formula & symmetry & system & functional & remark & result & measured \\
\hline
Ni6SiSb & P4/mmm & - & PBEsol & - & D(E) averaged from about 0.2 eV below to about 0.2 eV above EF 0.522 states/eV per atom & - \\
HfIrNi & Cmcm & - & r2SCAN & - & heat of formation -0.70 eV per atom & - \\
BaSrTi2O6 & P4mm & - & rigid-ion Morse (force field) & doubtful & volume 12.4 Å³ per atom & - \\
Ga2Te5 & I4/m & uniaxial [100] strain of +3%, laterally clamped & mBJ & - & computed min. direct gap 1.592 eV & Ga2Te5 (I4/m): smallest direct gap 1.36 eV (film, optical absorption corrected for scattering) \\
TiMoN & I41md & uniaxial strain ε = +1% along [110] & PET-OMat-S (machine-learned potential) & - & volume 12.4 Å³ per atom & - \\
Ir2CoCuAl2 & P4mm & - & PBEsol & - & D(E) averaged from about 0.4 eV below to about 0.4 eV above EF 0.751 states/eV per atom; spin polarization near the Fermi level -8.84 %; largest local magnetic moment (spin contribution) 0.438 Bohr magnetons & - \\
TiMn2Se6 & P-3m1 & under 3 GPa pressure & rMS-RPBEl & - & D(E) averaged from about 0.2 eV below to about 0.2 eV above EF 0.331 states/eV per atom; spin polarization near the Fermi level 32.28 %; largest local magnetic moment (spin contribution) 3.168 Bohr magnetons & - \\
YMn2O6 & P-31m & - & r2SCAN & - & n(193 nm) 1.421 & - \\
ReRu2Sb & Fm-3m & using the MnRu2Sb cell parameters & HSE06 & - & net magnetic moment μ 1.00 μB per atom & - \\
In3Ga3P5As & P3m1 & uniaxial strain ε = -2% along [1-100] & r2SCAN & - & E(ε) − E(0) 3.234 meV per atom; tension-positive uniaxial stress -2.176 GPa & - \\
LaNi2Ga & P63/mmc & - & rev-vdW-DF2 & - & D(E) averaged from about 0.2 eV below to about 0.2 eV above EF 0.774 states/eV per atom & - \\
CaMnO3 & Cmcm & - & PBEsol+U & - & largest local magnetic moment (spin contribution) 2.746 Bohr magnetons & CaMnO3 (orthorhombic perovskite, Pnma): ordered moment 2.75 μB (for Mn) \\
Ga2Al2Se3S & P3m1 & at 2 GPa & PBEsol+D3 & - & computed min. direct gap 1.456 eV & - \\
SrGeCl6 & Fm-3m & - & rev-vdW-DF2 & - & heat of formation -1.36 eV per atom & - \\
CrPt3Te8 & C2/m & - & rev-vdW-DF2 & - & D(E) averaged from about 0.4 eV below to about 0.4 eV above EF 0.353 states/eV per atom; spin polarization near the Fermi level -2.34 %; largest local magnetic moment (spin contribution) 2.814 Bohr magnetons & - \\
Ni3Cu5 & P4mm & uniaxial strain ε = -1% along [110] & PBEsol & - & volume 11.0 Å³ per atom & - \\